Task: estimate the DFT-PBEsol result for Ti₄InO₂S (space group P6̄m2) (remark: without LO-TO splitting).
Answer: ω_max(Γ) 493 cm^-1

Task: estimate the r2SCAN+D3(BJ)-ATM result for zinc-blende BP (space group F-43m) (remark: without LO-TO splitting).
Answer: ω_max(Γ) 826 cm^-1
In the lab, it shows a highest zone-centre phonon of 794 cm⁻¹ (zinc blende, 300 K, Raman scattering).

Task: estimate the MACE-MPA-0 (machine-learned potential) result for ZrAuIn (space group F4̄3m) (remark: without LO-TO splitting).
Answer: ω_max(Γ) 137 cm^-1

Task: estimate the DFT-r2SCAN result for Na₂YSbTe₄ (space group P2/m) (remark: without LO-TO splitting).
Answer: ω_max(Γ) 181 cm^-1

Q: What does r2SCAN+D3(BJ) give for OsO₄ (space group I4̄2m) (remark: without LO-TO splitting)?
A: The ω_max(Γ) is 1025 cm^-1.

Task: estimate the DFT-HSE06 result for MoAl (space group P4/mmm) (remark: without LO-TO splitting).
Answer: ω_max(Γ) 349 cm^-1

Q: What does DFT-r2SCAN give for SrGaScS₄ (space group P4/nbm) (remark: without LO-TO splitting)?
A: The ω_max(Γ) is 422 cm^-1.

Q: What does DFT-r2SCAN give for AgGa2SbTe2 (space group I-4m2) (remark: without LO-TO splitting)?
A: The ω_max(Γ) is 222 cm^-1.

Task: estimate the DFT-PBEsol result for chalcopyrite AgAlS₂ (ε_biax = +2.4% in the (110) plane, all other strains zero) (remark: without LO-TO splitting).
Answer: ω_max(Γ) 406 cm^-1

Q: What does SevenNet-l3i5+D3(BJ) (machine-learned potential) give for CaSc₂O₄ (space group Fd3̄m) (remark: without LO-TO splitting)?
A: The ω_max(Γ) is 612 cm^-1.

Q: What does DFT-PBEsol give for Sn₂HfGeN₄ (space group Cm) (under uniaxial strain of +3% in the [010] direction) (remark: without LO-TO splitting)?
A: The ω_max(Γ) is 752 cm^-1.

Q: What does DFT-PBEsol give for AgHg₂GaTe₄ (space group I4̄2m) (ε_biax = +2.4% in the (001) plane, all other strains zero) (remark: without LO-TO splitting)?
A: The ω_max(Γ) is 178 cm^-1.

Task: estimate the DFT-PBEsol result for YMn₂Ga₂ (space group I4/mmm) (remark: not the ground state; without LO-TO splitting).
Answer: ω_max(Γ) 268 cm^-1

Task: estimate the DFT-PBEsol result for Ba₃Bi₂ (space group P3̄m1) (in the Sr₃Bi₂ lattice) (remark: without LO-TO splitting).
Answer: ω_max(Γ) 120 cm^-1

Q: What does PET-MAD-S 1.6 (machine-learned potential) give for HfTiAl₂ (space group P4/mmm) ([001]–[110] shear strain: +3%) (remark: without LO-TO splitting)?
A: The ω_max(Γ) is 329 cm^-1.

Q: What does DFT-PBEsol give for Sc₂Fe₂Al (space group Immm) (remark: without LO-TO splitting)?
A: The ω_max(Γ) is 362 cm^-1.